Computed values

Compound & Space group & Case & Theory & Remark & net magnetization [μB/atom] & experiment \\
\hline
L12 FePd3 & Pm-3m & at 7.5 GPa & r²SCAN+SOC & - & 1.1 & FePd3 (Pm-3m) at ambient pressure: saturation moment per atom = 1.09 μB (experimental moment per formula unit) \\
orthorhombic VMnIrRh & Pmmm & - & v2-sregTM & doubtful & 0.4 & - \\
cubic NbMn$_2$Ga & Fm$\bar{3}$m & spins ferromagnetic & MVS & - & 1.2 & - \\
Pd3Co2In2 & C2/m & - & LDA & - & 0.4 & - \\
K2NiCl5 & I4mm & on the lattice of Rb2NiCl5 & HISS & - & 0.1 & - \\
trigonal Ti$_3$VS$_3$Se$_5$ & P3m1 & - & rev-vdW-DF2 & - & 0.1 & - \\
Co2Ni2Cu3 & Imm2 & -1% uniaxial strain along [001] & r2SCAN & - & 0.7 & - \\
cubic PuRu & Pm$\bar{3}$m & - & LDA & doubtful & 2.1 & - \\
rhombohedral LaCr$_4$Se$_8$ & R$\bar{3}$m & spins alternating (10-10) planes & HSEsol & - & 0.0 & - \\
Mn2Cl2BrI & R3m & -0.5% uniaxial strain along [0001] & rev-vdW-DF2 & - & 1.7 & - \\
tetragonal TaTiCo$_4$Al$_2$ & P4/mmm & - & PBEsol & - & 0.4 & - \\
tetragonal Co$_5$Pt$_4$ & I4/mmm & - & MS-B86bl & - & 1.3 & - \\